First-principles data

| compound | symmetry | method | remark | volume per atom [A^3/atom] | experimental value |
|---|---|---|---|---|---|
| potassium rhodium fluoride (KRhF$_6$) | R$\bar{3}$ | r2SCAN meta-GGA | - | 14 | - |
| Sr2Pd6Cu3Ag | P-6m2 | MACE-MPA-0 (machine-learned potential) | - | 19 | - |
| zinc blende CdSe | - | r2SCAN+D3(BJ)-ATM | - | 28 | CdSe (P63mc): volume = 28.05 Å³/atom (diffraction) |
| As1 Ga3 In2 P4 | Imm2 | DFT (PBEsol) | - | 23 | - |
| hafnium oxide (Hf$_2$O) | Pnnm | MACE-MPA-0 (machine-learned potential) | - | 15 | - |
| Mg2Cd3STe4 | Imm2 | SevenNet-0 (machine-learned potential) | - | 33 | - |
| Pd-In compound PdIn$_3$ | Cmcm | N12 | doubtful: it relaxed to a cell whose proportions differ from the given one's by over 8% | 21 | - |
| Zr-Fe-Co compound Zr$_4$FeCo$_3$ | I4/mmm | r2SCAN meta-GGA | - | 16 | - |
| Fe-Ru-Co-Cu compound FeRuCo$_8$Cu$_6$ | Fmmm | DFT (PBEsol) | - | 11 | - |
| Cd4SSe3 | Amm2 | HSE06 hybrid DFT | - | 28 | - |
| SnSi6Ge5 | P1 | DFT (PBEsol) | - | 20 | - |
| V-Rh compound VRh | P4/mmm | r2SCAN meta-GGA | - | 13 | volume = 13.58 Å³/atom (diffraction) |
| Ag3 Cl1 Se3 Te1 | R3m | r2SCAN meta-GGA | - | 28 | - |
| yttrium aluminum oxide (Y$_6$Al$_2$O) | Fm$\bar{3}$m | MACE-MPA-0 (machine-learned potential) | - | 25 | - |
| Hf2CrN3 | Immm | PET-OMat-S (machine-learned potential) | - | 11 | - |
| Zn4SbPN6 | Cm | PET-OMAD-S (machine-learned potential) | - | 12 | - |
| Cs2 Se2 Sn1 Te2 Zn1 | C2 | r2SCAN+D3(BJ)+SOC | - | 35 | - |
| As1 Nd1 O1 Ru1 | P4/nmm | mBEEF | - | 17 | - |
| cobalt nickel silicide (CoNiSi) | Pnma | vdW-DF-C09 | - | 11 | - |
| Sc2InF7 | Cmmm | DFT-LDA | - | 13 | - |
| BaCaTe2 | R-3m | PET-MAD-S 1.6 (machine-learned potential) | - | 38 | - |
| W2Co4NiPt | Cmmm | r2SCAN meta-GGA | - | 12 | - |
| Ni5 Pd1 Se4 Te4 | Imm2 | DFT (PBEsol) | - | 19 | - |
| Hf-Pt-Al-Ga compound Hf$_2$Pt$_{12}$AlGa | I4/mmm | HISS | - | 15 | - |